Ti4GaN2 (P63/mmc)
functional: DFT (r2SCAN)
volume per atom: 13 Å3/atom

trigonal Ca$_{2}$Sb$_{2}$Te$_{5}$ (P-3m1)
functional: r2SCAN+rVV10
volume per atom: 33 Å3/atom

SmScSi (I4/mmm)
functional: DFT (r2SCAN)
volume per atom: 24 Å3/atom
experiment: volume = 23.48 Å³/atom (diffraction)

monoclinic Ag$_{2}$HgSiTe$_{2}$Se$_{2}$ (C2)
functional: r2SCAN+rVV10
volume per atom: 28 Å3/atom

Y4ZrN5 (C2/m)
functional: DFT (r2SCAN)
volume per atom: 14 Å3/atom

tetragonal YScV$_{2}$O$_{8}$ (I-4m2)
functional: r2SCAN+U
volume per atom: 13 Å3/atom

pilsenite (Bi$_{4}$Te$_{3}$) (R-3m)
functional: vdW-DF3-opt2
volume per atom: 35 Å3/atom
experiment: volume = 34.22 Å³/atom (diffraction)

pyrochlore Nd$_{2}$Pt$_{2}$O$_{7}$
functional: DFT (r2SCAN)
volume per atom: 13 Å3/atom
experiment: volume = 12.80 Å³/atom (diffraction)

Mg2Ga (P-62c)
functional: DFT (r2SCAN)
volume per atom: 20 Å3/atom
experiment: volume = 20.15 Å³/atom (diffraction)

cubic Li$_{3}$NbS$_{4}$ (P-43m)
functional: DFT (r2SCAN)
volume per atom: 28 Å3/atom

tetragonal CsMgP (P4/nmm)
functional: vdW-DF-cx
volume per atom: 28 Å3/atom

HfZr3N2 (Amm2)
functional: DFT (r2SCAN)
volume per atom: 16 Å3/atom